Calculated properties

La2Mn2SiO7 (space group P-421m), double counting: following, kelvin: 600
functional: PBEsol+DMFT at 600 K, paramagnetic
paramagnet's gap by DMFT: 3.4 eV
paramagnet's largest lasting local moment along one axis by DMFT: 4.8 μB
largest instantaneous local moment along one axis by DMFT: 4.78 μB

PtRhO4 (space group I4_1md), double counting: following, kelvin: 600
functional: PBEsol+DMFT at 600 K, paramagnetic
paramagnet's gap by DMFT: 0.0 eV
mass enhancement by DMFT: 1.1
electronic heat capacity coefficient γ by DMFT, per formula unit: 12.6 mJ/(mol K²)
paramagnet's largest lasting local moment along one axis by DMFT: 0.2 μB
largest instantaneous local moment along one axis by DMFT: 1.25 μB

CoAl2O4 (space group Fd-3m), double counting: fixed, kelvin: 600
functional: PBEsol+DMFT at 600 K with a fixed double counting, paramagnetic
paramagnet's gap by DMFT: 4.7 eV
paramagnet's largest lasting local moment along one axis by DMFT: 2.8 μB
largest instantaneous local moment along one axis by DMFT: 2.84 μB
expt.: CoAl2O4 (Fd-3m): band gap 3.9 eV (powder, nanostructure, diffuse reflectance)

NaTi2O4 (space group Fd-3m), double counting: following, kelvin: 600
functional: PBEsol+DMFT at 600 K, paramagnetic
paramagnet's gap by DMFT: 0.0 eV
mass enhancement by DMFT: 1.5
electronic heat capacity coefficient γ by DMFT, per formula unit: 13.4 mJ/(mol K²)
paramagnet's largest lasting local moment along one axis by DMFT: 0.2 μB
largest instantaneous local moment along one axis by DMFT: 1.25 μB